First-principles data

1. diopside (CaMgSi2O6) in C2/c: optB86b-vdW theoretical least direct gap 5.18 eV
2. chalcopyrite ZnSnAs2: vdW-DF-cx volume 25.2 Å³/atom [observed: volume 25.04 Å³/atom (diffraction)]